DFT (PBEsol) run on barium zinc fluoride Ba₂ZnF₆ (space group P3̄m1, trigonal) finished: calculated E_gap = 5.81 eV
PET-OMat-S (machine-learned potential) run on SnPb3SSe3 (space group Pmm2) finished: θD^el = 170.2 K
PBEsol+SOC run on TiMnTe4 (space group P-3m1), at 1 GPa finished: density of states within about 0.2 eV of the Fermi energy = 0.646 states/eV per atom, maximum atom-resolved spin moment = 2.963 μB, largest orbital moment magnitude on any atom = 0.077 μB
hybrid DFT (HSE06) run on anatase-type ZrO₂ (space group I4₁/amd, tetragonal) finished: calculated direct gap Eg,dir = 5.797 eV [experimental value: ZrO2 (monoclinic, P21/c): smallest direct gap = 5.3 eV (electron energy loss spectroscopy)]
DFT (r2SCAN) run on Nb₆InSn intermetallic (space group Pm3̄, cubic), under uniaxial strain of +1% in the [001] direction finished: D_calc = 8.773 g/cm³, mean distance to the closest neighbouring atom = 2.701 Å, shortest center-to-vertex distance in the Sn coordination polyhedron = 2.956 Å, longest center-to-vertex distance in the Sn coordination polyhedron = 2.971 Å, average transverse strain = -0.397 %
PET-MAD-S 1.6 (machine-learned potential) run on ZrTaSn2S8 (space group C2/m) finished: mean atomic volume = 23.7 Å3/atom
LAK run on calcium iridium silicide Ca₂IrSi (space group Amm2, orthorhombic) finished: ΔEf = -0.62 eV/atom
AM05 run on tantalum molybdenum nitride Ta₃MoN₂ (space group P3m1, trigonal) finished: ΔEf = -0.85 eV/atom